Computed values

HfSnSe2Te2 (space group Pm), +2.4% biaxial strain in the (100) plane; rev-vdW-DF2; calculated band gap 0.00 eV
hexagonal TiZr2C (space group P63/mmc); DFT-LDA; calculated band gap 0.00 eV
Lu4IrAuAg2 (space group R-3m), -2.4% uniaxial strain along [0001]; revPBE; calculated band gap 0.00 eV
Ni2V2N (space group P4/mmm); r2SCAN meta-GGA; calculated band gap 0.00 eV
orthorhombic TiRuHf2O8 (space group C222); DFT (PBEsol); calculated band gap 0.00 eV
Y2GeSiO7 (space group Cm), -1% biaxial strain in the (010) plane; DFT (PBE); calculated band gap 4.44 eV
orthorhombic NiPtSi2 (space group Pmn21), biaxial ε_∥ = +3%, (010) plane; DFT-LDA; calculated band gap 0.00 eV
wurtzite indium(III) nitride (space group P63mc); HSE06 hybrid DFT; calculated band gap 0.69 eV [measured: band gap 0.7 eV (wurtzite, 298 K, approximate)]
AlCu2InO4 (space group P-3m1); GW (G0W0@PBE); calculated band gap 1.85 eV
orthorhombic CoBaSO (space group Cmcm), biaxial ε_∥ = +2%, (100) plane; WC; calculated band gap 0.00 eV [measured: unstrained CoBaSO (Cmcm): band gap 1.3 eV (single crystal, 295 K, optical conductivity from reflectance)]
orthorhombic rubidium graphite (space group Fddd), -1.2% axial strain in the [010] direction; revPBE+D3(BJ); calculated band gap 0.00 eV [measured: unstrained RbC8 (Fddd): band gap 0 eV (a metal, no gap)]
trigonal GeSiC2 (space group P3m1), P3m1 configuration, 12% heteroatomic pairs; DFT (PBEsol); calculated band gap 1.65 eV
hexagonal MoSeTe (space group P-6m2), biaxial ε_∥ = +0.75%, (0001) plane; DFT (PBEsol); calculated band gap 0.26 eV
trigonal GeHg2SnO5 (space group P3m1), at 4.5 GPa; WC; calculated band gap 0.00 eV
hexagonal Sn3CuIn2 (space group P63/mmc); PBE+SOC; calculated band gap 0.00 eV
CaIn2Si2O8 (space group P-3c1); PBEsol0; calculated band gap 5.12 eV
rhombohedral TiLa2BaO6 (space group R32), at 2 GPa; r²SCAN0; calculated band gap 4.51 eV
tetragonal AlScLa2O6 (space group P4/mmm), at 10 GPa; DFT (PBE); calculated band gap 3.14 eV
rhombohedral Si7Ge3Sn4 (space group R3m), at 1.5 GPa; LAK; calculated band gap 0.00 eV
trigonal TiScN2 (space group P-3m1); r2SCAN meta-GGA; calculated band gap 0.00 eV
hexagonal B2NP (space group P-6m2); RPBE; calculated band gap 0.00 eV
IrPt2NiSi4 (space group Pm), +1.5% biaxial strain in the (100) plane; DFT (PBE); calculated band gap 0.00 eV
monoclinic lanthanum lutetium oxide (space group P21/m), biaxial ε_∥ = +1%, (001) plane; DFT (PBEsol); calculated band gap 3.97 eV [measured: unstrained LaLuO3 (perovskite, Pnma): optical gap 5.6 eV]
Sr3AlAs3 (space group Cmce), -4.5% uniaxial strain along [100], other dimensions held; HSE06@PBE; calculated band gap 1.63 eV